At the r2SCAN level, BaIBr in #62 shows a static dielectric constant of 9. Measurements on it find a static permittivity of 9.93 (orthorhombic, capacitance measurement).